DFT results

trigonal GaBP2 (space group P3m1), +2% uniaxial strain along [0001], other dimensions held by SCAN => elastic strain energy 6.072 meV atom⁻¹, uniaxial normal stress (compression negative) 6.095 GPa
cadmium cobalt bromide (CdCoBr4), ultrathin sheet by PBE => valence band maximum below the vacuum level 6.23 eV
AlB5P6 (space group P-62m) by PBE+D3(BJ) => unit cell dimension a 5.765 Å, cell length c 6.814 Å, crystal density 2.259 g/cm³, average nearest-neighbor distance 1.895 Å, min. Al–1NN distance 2.173 Å, maximum first-shell bond length around aluminum 2.173 Å
tetragonal Ca2SbNbO6 (space group P4/mmm) by PBE => crystal density 4.596 g/cm³, average nearest-neighbor distance 2.193 Å, unit cell dimension a 4.140 Å, cell length c 8.238 Å, average Sb-site bond length (6 nearest neighbors) 2.105 Å
rhombohedral intermetallic CaMg (space group R-3m), C2/m order by PBE => near-Fermi-level density of states (DOS, window half-width ≈ 0.4 eV) 0.949 states/eV per atom, total-energy difference E − E(ordered R-3m) 0.009 meV atom⁻¹
monoclinic zirconium tin selenide (ZrSnSe4) (space group P2/m), at 4 GPa by r2SCAN+rVV10 => near-Fermi-level density of states (DOS, window half-width ≈ 0.2 eV) 0.153 states/eV per atom
rhombohedral tantalum tungsten carbide (TaWC2) (space group R-3m) by MACE-MPA-0 (machine-learned potential) => volume 10.8 A^3/atom
monoclinic bismuth vanadium selenide (BiVSe4) (space group Cm), at 1 GPa by PBE+D3(BJ) => maximum first-shell bond length around bismuth 2.923 Å, volume strain εV -2.130 %
tetragonal europium titanium oxide (EuTiO3) (space group I4/mcm) by r2SCAN => magnetization M 1.39 μ_B/atom; vs observed: saturation moment per atom = 1.386 μB (powder, in a saturating field, 1.3 K, saturation magnetisation above 1.4 T)
tetragonal lead zirconium titanium oxide (Pb2ZrTiO6) (space group I4/m) by PBE => volume 13.4 A^3/atom
cubic intermetallic SnPb (space group Fm-3m) by LAK => volume 34.7 A^3/atom
orthorhombic potassium lanthanum titanium oxide (KLaTi2O6) (space group Amm2) by PBEsol+U (remark: doubtful) => hole effective mass (harmonic mean over directions) 1.237 m_e
orthorhombic gallium aluminum nitride (GaAl2N3) (space group C222) by PBEsol (remark: doubtful) => electron effective mass m* 0.31 m_e
orthorhombic strontium calcium hafnium oxide (SrCaHf2O6) (space group Imm2) by LDA => electron effective mass m* 0.64 m_e
Mo2SeS3, ultrathin sheet, -0.8% biaxial strain in its plane by GFN1-xTB (tight binding) => elastic strain energy 1.323 meV atom⁻¹, mean normal membrane stress (tension positive) -0.858 N/m
rhombohedral Sr2HgB2O6 (space group R-3m), -3% biaxial strain in the (0001) plane, other dimensions held by r2SCAN (remark: doubtful) => hole effective mass (harmonic mean over directions) 1.259 m_e
tetragonal nickel scandium oxide (NiSc2O4) (space group I4/mmm) by PBEsol => near-Fermi-level density of states (DOS, window half-width ≈ 0.2 eV) 0.209 states/eV per atom, DOS spin polarization near EF -46.81 %, highest spin magnetic moment among all atomic sites 0.448 μ_B
orthorhombic CdBe4SSe4 (space group Imm2) by PBE => crystal density 4.383 g/cm³, average nearest-neighbor distance 2.232 Å, unit cell dimension a 3.738 Å, b 18.75 Å, cell length c 5.367 Å, average Be-site bond length (4 nearest neighbors) 2.248 Å
CoAgAl2 (space group P4/mmm) by PET-OMat-S (machine-learned potential) => lowest ω_opt(Γ) (< 0 if imaginary) 82.07 cm-1
tetragonal vanadium zirconium carbide (VZrC2) (space group P4/nmm) by SevenNet-l3i5 (machine-learned potential) => volume 11.2 A^3/atom
Si (space group C2/m) by modified Tersoff (force field) => volume 20.9 A^3/atom; vs observed: Si (Fd-3m): volume = 20.02 Å³/atom (300 K, diffraction)
B1 LiF, +1.6% uniaxial strain along [001] by r2SCAN+D4 => hole effective mass (harmonic mean over directions) 2.450 m_e, elastic strain energy 0.620 meV atom⁻¹, uniaxial normal stress (compression negative) 2.122 GPa
beta-GeTe by PBEsol => calculated min. direct gap 0.161 eV
Zr3Ge3N8 (space group C2), -1% biaxial strain in the (100) plane by r2SCAN => unit cell dimension a 9.672 Å, b 7.481 Å, cell length c 6.724 Å, crystal density 5.636 g/cm³, average nearest-neighbor distance 1.887 Å, min. Zr–1NN distance 2.016 Å